DFT results

crystal & symmetry & case & functional & cell volume per atom [Å³ per atom] & measured \\
\hline
VInF$_3$ & Pm$\bar{3}$m, no. 221 & - & LDA & 13.4 & - \\
MgZnSe2 & Pmc21 & - & HSE06 & 24.7 & - \\
ordered Mg$_{0.5}$Cd$_{0.5}$Ni$_2$Ga & Cmmm, no. 65 & - & vdW-DF2 & 14.6 & - \\
PtSCl$_2$ & P$\bar{1}$, no. 2 & biaxially strained by +1.2% in the (100) plane & rev-vdW-DF2 & 22.7 & - \\
ZrP$_{12}$ & Fm$\bar{3}$m, no. 225 & - & TM & 18.3 & - \\
ordered Hf$_{0.75}$Zr$_{0.25}$O$_2$ & I$\bar{4}$2m, no. 121 & biaxially strained by +2% in the (001) plane & vdW-DF-cx & 11.4 & - \\
CoIn$_2$ & Fddd, no. 70 & - & HISS & 17.6 & volume 18.46 Å³/atom (diffraction) \\
Y3CuAg2Ga3 & P-62m & - & PBEsol & 19.6 & - \\
C$_{14}$F$_8$S$_2$ & P2$_1$/c, no. 14 & - & HSE06+D3 & 13.4 & - \\
Nb$_4$W & I4/m, no. 87 & - & PBEsol & 17.1 & - \\
Ge$_4$Si$_7$C & P3m1, no. 156 & biaxially strained by -0.75% in the (0001) plane & PBEsol & 19.2 & - \\
MnPt$_2$Cd & P4/mmm, no. 123 & - & PET-OMat-S (machine-learned potential) & 16.2 & - \\